Simulation summary

- Cs3F2Cl in P-3m1: DFT-PBEsol average volume per atom 30.5 Å³/atom
- VIr8 in I4/mmm: DFT-r2SCAN average volume per atom 14.0 Å³/atom
- KTlI2 in R-3m: DFT-HSE06 average volume per atom 45.4 Å³/atom
- MnCuO2 in I4122: DFT-PBEsol average volume per atom 10.9 Å³/atom [measured: MnCuO2 (C2/m): volume = 11.38 Å³/atom (diffraction)]
- KAsF4 in C2: SevenNet-l3i5 (machine-learned potential) average volume per atom 18.3 Å³/atom
- Hf2Zr3C2N3 in I4/mmm: PET-OMat-S (machine-learned potential) average volume per atom 12.3 Å³/atom
- Al6AsP5 in R3: DFT-r2SCAN average volume per atom 20.9 Å³/atom
- Sc3HfTiN4 in C2/m: DFT-HSE06 average volume per atom 12.3 Å³/atom
- VHf2Se2S4 in C2/m: rVV10 average volume per atom 22.2 Å³/atom
- LaRh2B2N in I4/mmm: DFT-PBEsol average volume per atom 12.3 Å³/atom
- CdInGaSiAs4 in I-4: DFT-r2SCAN average volume per atom 24.7 Å³/atom
- MgPd2As in Cmcm: DFT-r2SCAN average volume per atom 16.4 Å³/atom
- MgLaPd2Ge2 in P-3m1: DFT-r2SCAN average volume per atom 19.5 Å³/atom
- Nb3AsP2 in Fdd2: DFT-PBEsol average volume per atom 16.1 Å³/atom
- VPt3S4Se4 in Pm: r2SCAN+D3(BJ) average volume per atom 19.6 Å³/atom
- Ag3Zn6Ga2BO12 in I222: DFT-r2SCAN average volume per atom 11.9 Å³/atom
- BaAl2O4 in C2: rigid-ion Morse (force field) average volume per atom 14.8 Å³/atom [measured: BaAl2O4 (P6322): volume = 14.82 Å³/atom (diffraction)]
- TiPtS3Se in Cm: vdW-DF3-opt1 average volume per atom 19.2 Å³/atom
- La2Cu4GeP3 in P-4m2: DFT-HSE06 average volume per atom 17.1 Å³/atom
- YFe4As2 in P42/mnm: DFT-PBEsol average volume per atom 13.3 Å³/atom
- HgAl4Sb4Te in Cm: DFT-r2SCAN average volume per atom 30.6 Å³/atom
- PtAu4Ag in Cmc21: PET-OMAD-S (machine-learned potential) average volume per atom 16.5 Å³/atom
- InAlGa2P3Sb in Pm: DFT-HSE06 average volume per atom 23.7 Å³/atom
- MgCe2Ni2 in P4/mbm: DFT-PBEsol average volume per atom 19.6 Å³/atom